First-principles data

## BSe in #166, at p = 4 GPa
HSE06+D3 results
unit cell dimension a: 3.201 angstrom
cell parameter along the c axis: 20.06 angstrom
ρ: 5.025 g cm⁻³
nearest-neighbor distance averaged over all atoms: 1.866 angstrom
minimum first-shell distance around Se: 2.059 angstrom
maximum first-shell Se–neighbour separation r_max: 2.059 angstrom

## Hg2CdMgSe4 in #121, biaxially strained by +3% in the (110) plane
HSE results
unit cell dimension a: 6.141 angstrom
cell parameter along the c axis: 12.54 angstrom
ρ: 6.005 g cm⁻³
nearest-neighbor distance averaged over all atoms: 2.641 angstrom
minimum first-shell distance around Hg: 2.697 angstrom
maximum first-shell Hg–neighbour separation r_max: 2.713 angstrom

## Ga5Ir2 in #15, under uniaxial strain of -2% in the [010] direction
r²SCAN results
unit cell dimension a: 13.16 angstrom
cell parameter along the b axis: 4.682 angstrom
cell parameter along the c axis: 7.513 angstrom
ρ: 10.85 g cm⁻³
nearest-neighbor distance averaged over all atoms: 2.501 angstrom
minimum first-shell distance around Ga: 2.465 angstrom

## C26H26S2 in #2, at p = 4 GPa
r2SCAN+D3(BJ) results
unit cell dimension a: 4.151 angstrom
cell parameter along the b axis: 8.904 angstrom
cell parameter along the c axis: 11.43 angstrom
ρ: 1.638 g cm⁻³
nearest-neighbor distance averaged over all atoms: 1.166 angstrom
minimum first-shell distance around C: 1.077 angstrom
measured: C26H26S2 (P-1): a = 4.584, b = 9.223, c = 12.488 Å (single crystal, 120 K, single-crystal X-ray diffraction, on the paper's own axes)

## Mn2CoS2O4 in Cm, -1.6% uniaxial strain along [010]
r2SCAN+rVV10 results
unit cell dimension a: 15.41 angstrom
cell parameter along the b axis: 2.841 angstrom
cell parameter along the c axis: 5.274 angstrom
ρ: 4.272 g cm⁻³
nearest-neighbor distance averaged over all atoms: 1.970 angstrom
minimum first-shell distance around Co: 1.888 angstrom

## InTlK4Cl6 in #12, biaxially strained by +1% in the (010) plane
HSE results
unit cell dimension a: 7.900 angstrom
cell parameter along the b axis: 13.49 angstrom
cell parameter along the c axis: 7.900 angstrom
ρ: 2.879 g cm⁻³
nearest-neighbor distance averaged over all atoms: 3.182 angstrom
minimum first-shell distance around Cl: 3.166 angstrom

## Na2FeC5N6H4O3 in #58, biaxially strained by -3% in the (001) plane
GGA-PBEsol results
unit cell dimension a: 5.847 angstrom
cell parameter along the b axis: 11.80 angstrom
cell parameter along the c axis: 15.87 angstrom
ρ: 1.806 g cm⁻³
nearest-neighbor distance averaged over all atoms: 1.255 angstrom
minimum first-shell distance around Na: 2.449 angstrom
measured: Na2FeC5N6H4O3 (Pnnm): a = 6.141, b = 11.845, c = 15.551 Å (100 K, diffraction, on the paper's own axes); unstrained Na2FeC5N6H4O3 (orthorhombic, Pnnm): density 1.687 g/cm³ (298 K)

## MnB4 in #71, biaxially strained by -1.2% in the (100) plane
GGA-PBEsol results
unit cell dimension a: 2.948 angstrom
cell parameter along the b axis: 4.534 angstrom
cell parameter along the c axis: 5.283 angstrom
ρ: 4.618 g cm⁻³
nearest-neighbor distance averaged over all atoms: 1.755 angstrom
minimum first-shell distance around B: 1.688 angstrom
measured: unstrained MnB4 (C2/m): density 4.45 g/cm³ (X-ray density)